1. pseudo-orthorhombic CaAl2Si2O8: DFT (r2SCAN) mean atomic volume 13.2 Å3/atom [measured: CaAl2Si2O8 (P-1): volume 12.87 Å³/atom (diffraction)]
2. Li4PdPt (P6/mmm): DFT-PBE mean atomic volume 13.8 Å3/atom
3. dzharkenite (FeSe2): r²SCAN+rVV10 mean atomic volume 15.8 Å3/atom [measured: FeSe2 (Pnnm): volume 16.52 Å³/atom (198 K, diffraction)]
4. CaGa2Te4 (I422): DFT (r2SCAN) mean atomic volume 31.7 Å3/atom
5. Cs4Cu2PdS6 (C2/m): r²SCANh mean atomic volume 32.1 Å3/atom
6. SrPoO3 (Pnma): r²SCAN+rVV10 mean atomic volume 15.6 Å3/atom
7. Ba2CdBi (Fm-3m): DFT (r2SCAN) mean atomic volume 38.9 Å3/atom
8. BaAlH5 (Pna2_1): DFT (r2SCAN) mean atomic volume 11.7 Å3/atom
9. LaAlSi (I4_1md): DFT (r2SCAN) mean atomic volume 22.9 Å3/atom
10. K3NaS3Cl2 (Pmn2_1): r²SCAN+rVV10 mean atomic volume 27.4 Å3/atom
11. Na2S2 (P2_1/c): DFT (r2SCAN) mean atomic volume 24.1 Å3/atom [measured: Na2S2 (R-3m): volume 26.23 Å³/atom (diffraction)]
12. Li4Ni4FeO9 (C2/m): r²SCAN+U mean atomic volume 8.5 Å3/atom
13. Hg4As2ICl (Pmma): r²SCAN+D4 mean atomic volume 32.3 Å3/atom
14. NeAs2 (P6_3/mmc): r²SCAN+D4 mean atomic volume 26.9 Å3/atom
15. rock-salt SnSe (Fm-3m): HSE06+D3 mean atomic volume 25.7 Å3/atom [measured: volume 27.27 Å³/atom (diffraction)]
16. Ti2MnBe (Fm-3m): DFT (r2SCAN) mean atomic volume 12.9 Å3/atom
17. GaTeCl (P6_3mc): r²SCAN+rVV10 mean atomic volume 30.5 Å3/atom [measured: GaTeCl (Pnnm): volume 28.80 Å³/atom (diffraction)]
18. SrIr2GeSi (I4mm): DFT (r2SCAN) mean atomic volume 18.4 Å3/atom
19. BiSeI (Pnma): r²SCAN+D4 mean atomic volume 33.6 Å3/atom [measured: volume 32.34 Å³/atom (293 K, diffraction)]
20. Zr4C3O (Pm-3m): DFT (r2SCAN) mean atomic volume 12.8 Å3/atom
21. SnBH3S (P3m1): r²SCAN+rVV10 mean atomic volume 14.1 Å3/atom
22. PbBiAs (P3m1): r²SCAN+rVV10 mean atomic volume 30.1 Å3/atom
23. MoBe4C3 (R-3m): DFT (r2SCAN) mean atomic volume 7.6 Å3/atom
24. Ba3Pb5S8 (P1): r²SCAN+rVV10 mean atomic volume 29.3 Å3/atom
25. Ra2ZnF6 (Fm-3m): DFT (r2SCAN) mean atomic volume 16.0 Å3/atom
26. InCrGeS4 (P2/m): DFT (r2SCAN) mean atomic volume 22.6 Å3/atom
27. Sc2TcZn (Fm-3m): DFT-PBEsol mean atomic volume 16.9 Å3/atom
28. K2SiTe3 (P2_1/m): r²SCAN+rVV10 mean atomic volume 35.8 Å3/atom
29. SrAuSb (P63/mmc): r²SCAN+rVV10 mean atomic volume 27.7 Å3/atom [measured: volume 27.40 Å³/atom (diffraction)]
30. La2ZnSi3O10 (P-1): DFT (r2SCAN) mean atomic volume 11.7 Å3/atom
31. ZrHg3SiTe (P4/nmm): DFT (r2SCAN) mean atomic volume 25.0 Å3/atom
32. Pd2SBr2 (I41/amd): r²SCAN+rVV10 mean atomic volume 28.6 Å3/atom